- CuBiS2 (space group Pnma), +2.4% biaxial strain in the (001) plane: PBEsol+U hole effective mass (harmonic mean over directions) 3.590 m₀
- intermetallic Pd5Hg (space group #156), -1% biaxial strain in the (11-20) plane: PBE (remark: doubtful) near-Fermi-level density of states (DOS, window half-width ≈ 0.4 eV) 1.218 states/eV per atom
- RuGe (ruthenium germanide) (space group #198), on the lattice of NiGe: PBEsol calculated E_g^dir 0.262 eV; vs observed: unstrained RuGe (B20 cubic, P213): band gap = 0.15 eV (ceramic, electrical resistivity)
- HfTi3Si4 (hafnium titanium silicide) (space group #47), -0.5% biaxial strain in the (001) plane: PBE near-Fermi-level density of states (DOS, window half-width ≈ 0.2 eV) 0.573 states/eV per atom, energy relative to the unstrained structure 0.474 meV per atom, average in-plane stress (tensile positive) -0.894 GPa
- SnGe15 (tin germanide) (space group #156): PBEsol heat of formation 0.03 eV atom⁻¹
- Cd4Mn2S3Se3 (space group P3m1): revTPSS hole effective mass (harmonic mean over directions) 0.361 m₀, highest spin moment of any atom 4.418 μ_B
- hcp scandium (space group #194): r²SCAN volume per atom 25.0 Å³ per atom; vs observed: volume = 24.97 Å³/atom (diffraction)
- BiTe (bismuth monotelluride) (space group #166), +0.5% biaxial strain in the (0001) plane: vdW-DF-cx volume per atom 33.1 Å³ per atom; vs observed: unstrained BiTe (P-3m1): volume = 33.89 Å³/atom (diffraction)
- intermetallic SrVPb2 (space group #139): PET-OMat-S (machine-learned potential) volume per atom 30.2 Å³ per atom
- SrSc2TiO6 (strontium scandium titanium oxide) (space group #155), on the lattice of BaSc2TiO6: r²SCAN (remark: doubtful) hole effective mass (harmonic mean over directions) 1.729 m₀
- intermetallic IrCo3 (space group #36), -0.8% biaxial strain in the (001) plane: PET-OMat-S (machine-learned potential) volume per atom 11.8 Å³ per atom
- Nb2WMoSe8 (niobium tungsten molybdenum selenide) (space group #25), -2.25% uniaxial strain along [001]: r2SCAN+D3(BJ) energy relative to the unstrained structure 5.671 meV per atom, σ (uniaxial, tension positive) -3.725 GPa
- Ni2Pd (space group P-3m1): PBE (remark: doubtful) near-Fermi-level density of states (DOS, window half-width ≈ 0.2 eV) 1.264 states/eV per atom, highest spin moment of any atom 0.001 μ_B, spin polarization near the Fermi level -78.40 %
- CaCdHg6S8 (calcium cadmium mercury sulfide) (space group #111), at 4 GPa: PBE CBM effective mass 0.06 m₀
- AlPO4 (aluminum phosphate) (space group #82), +1.2% uniaxial strain along [110]: HSE06@PBE calculated E_g^dir 7.520 eV
- CdCuSn2O6 (cadmium copper tin oxide) (space group #146): PBE theoretical density 6.722 g/cm3, mean NN distance 2.094 Å, cell length a 5.465 Å, c lattice constant 14.60 Å, average distance from the Cu site to its 3 nearest neighbors 2.103 Å
- In2O3 (space group P-4m2): LDA (remark: doubtful: it includes the strain energy of another functional's geometry) heat of formation -1.58 eV atom⁻¹; vs observed: In2O3 (Ia-3): formation enthalpy = -925.8 kJ/mol (298 K, Kubaschewski thermochemical tables)
- Na6MnCl8 (space group Fm-3m): PBE heat of formation -1.71 eV atom⁻¹
- MgMnS2 (magnesium manganese sulfide) (space group #160): LDA (remark: not the ground state) net spin moment 1.25 μB per atom
- intermetallic AgCu2Sn (space group #6), +3.6% uniaxial strain along [001]: PET-OMAD-S (machine-learned potential) volume per atom 15.5 Å³ per atom
- intermetallic MnPtCu (space group #156): PBE (remark: not the ground state) net spin moment 1.32 μB per atom
- intermetallic CoNiCu (space group #156), -2.4% uniaxial strain along [11-20]: MACE-MPA-0 (machine-learned potential) volume per atom 11.1 Å³ per atom
- intermetallic Li2AgBi (space group #225): PBEsol near-Fermi-level density of states (DOS, window half-width ≈ 0.2 eV) 0.298 states/eV per atom, avg. Fermi velocity v_F 7.658 10⁵ m/s
- β-Si3N4 (space group P63/m), +0.8% biaxial strain in the (11-20) plane: PBEsol static dielectric constant ε_0 8.3; vs observed: unstrained Si3N4 (β, P63/m): static permittivity = 7.9 (ceramic, 298 K)
- CaAgGaSb2 (calcium silver gallium antimonide) (space group #156), +0.5% biaxial strain in the (10-10) plane: PBEsol volume per atom 26.2 Å³ per atom
- C5SiSn6 (space group #8), at 4 GPa: r2SCAN+D3(BJ) near-Fermi-level density of states (DOS, window half-width ≈ 0.4 eV) 0.248 states/eV per atom
- Gd2CF2 (space group P-3m1): r²SCAN calculated band gap 0.88 eV
- In5Ga2Sb7 (space group R3m): AM05 (remark: doubtful: it includes the strain energy of another functional's geometry) heat of formation -0.10 eV atom⁻¹
- SnGeSi2O8 (space group C2): revPBE hole effective mass (harmonic mean over directions) 3.602 m₀
- intermetallic PtCo2Ni (space group #156), -2.4% uniaxial strain along [1-100]: LDA net spin moment 1.06 μB per atom
- CuSb2Au (space group Cmmm): PBE (remark: without LO-TO splitting) top zone-centre optical mode 180 cm-1
- SrZrO3 (strontium zirconate) (space group #221), at 20 GPa: PBEsol CBM effective mass 0.45 m₀